{"compound": "BiCdS2Br", "space_group": "C2/m", "method": "PBE0", "theoretical Eg [eV]": 3.23}
{"compound": "AuCl", "space_group": "I41/amd", "method": "HSE06 hybrid DFT", "theoretical Eg [eV]": 2.33}
{"compound": "GeSi2N4", "space_group": "P21/m", "method": "HSE06@PBE", "theoretical Eg [eV]": 5.08}
{"compound": "TiCu2 intermetallic", "system": "thin (001)-oriented layer, roughly 9 angstroms thick, using the ordered phase's crystallographic axes", "method": "r2SCAN meta-GGA", "theoretical Eg [eV]": 0.00}
{"compound": "CuPt-ordered In2AsSb", "space_group": "R3m", "system": "(11-20) surface, 4.5 Å film", "lab value": "InAs0.50Sb0.50 (alloy, zinc blende, F-43m): band gap 0.11 eV (film, 5 K, magneto-infrared transmission)", "method": "r²SCAN+D3(BJ)", "theoretical Eg [eV]": 1.56}
{"compound": "WVGe2Si2", "space_group": "P4/mmm", "method": "DFT (PBEsol)", "theoretical Eg [eV]": 0.00}
{"compound": "Ga2PAs", "space_group": "P3m1", "lab value": "Ga2PAs (alloy, F-43m): band gap 2.0 eV (300 K)", "method": "HSE06@PBE", "theoretical Eg [eV]": 1.62}
{"compound": "Ge2SeTe", "space_group": "P21/m", "system": "sheet, 1 layer", "method": "rev-vdW-DF2", "theoretical Eg [eV]": 0.62}
{"compound": "hafnium niobium carbide HfNbC2", "space_group": "P4/mmm", "system": "(110)-oriented surface, thickness t = 9.1 Å", "method": "DFT (PBEsol)", "theoretical Eg [eV]": 0.00}
{"compound": "HfSnC2", "space_group": "P-4m2", "method": "DFT (PBE)", "theoretical Eg [eV]": 0.59}
{"compound": "β-lithium aluminide", "space_group": "Fd-3m", "system": "(110)-oriented surface, thickness t = 20.2 Å", "lab value": "bulk LiAl (NaTl type, Fd-3m): band gap 0 eV (metallic, no gap)", "method": "DFT (PBEsol)", "theoretical Eg [eV]": 0.00}
{"compound": "vacancy-ordered double perovskite rubidium hexabromostannate(IV)", "space_group": "Fm-3m", "system": "(111)-oriented surface, thickness t = 12.3 Å", "method": "r2SCAN meta-GGA", "theoretical Eg [eV]": 1.92}
{"compound": "AuBi2", "space_group": "Fm-3m", "method": "DFT (PBEsol)", "theoretical Eg [eV]": 0.00}
{"compound": "cubic cadmium difluoride", "system": "(111)-oriented surface, thickness t = 12.7 Å", "lab value": "bulk CdF2 (cubic fluorite, Fm-3m): band gap 8.0 eV", "method": "DFT (PBEsol)", "theoretical Eg [eV]": 2.92}
{"compound": "Al2O3", "space_group": "R3m", "lab value": "Al2O3 (phase not stated): band gap 9.0 eV (bulk)", "method": "PW91", "theoretical Eg [eV]": 4.26}
{"compound": "Al4Sb2AsP", "space_group": "P-42m", "method": "DFT (PBEsol)", "theoretical Eg [eV]": 0.59}
{"compound": "Cu3Zn2Pd intermetallic", "space_group": "P-3m1", "method": "MS2", "theoretical Eg [eV]": 0.00}
{"compound": "magnesium monosulfide (MgS)", "space_group": "P63mc", "method": "HSE06@PBE", "theoretical Eg [eV]": 4.38}
{"compound": "paraelectric lithium metaniobate", "lab value": "LiNbO3 (R3c): band gap 4.0 eV (approximate value)", "method": "PBE0@PBE", "theoretical Eg [eV]": 5.13}
{"compound": "sodium lithium niobium oxide NaLiNb2O6", "space_group": "C2/c", "method": "SCAN", "theoretical Eg [eV]": 4.15}
{"compound": "Si2GeO6", "space_group": "C2", "method": "HSE06@PBE", "theoretical Eg [eV]": 6.49}
{"compound": "monoclinic HfO2", "space_group": "P21/c", "lab value": "band gap 5.9 eV", "method": "DFT (PBEsol)", "theoretical Eg [eV]": 3.90}
{"compound": "In2TaVO8", "space_group": "Amm2", "method": "SCAN", "theoretical Eg [eV]": 3.67}
{"compound": "scandium aluminum nitride ScAl2N3", "space_group": "P-3m1", "system": "(10-10)-oriented surface, thickness t = 9.1 Å", "method": "DFT (PBEsol)", "theoretical Eg [eV]": 1.39}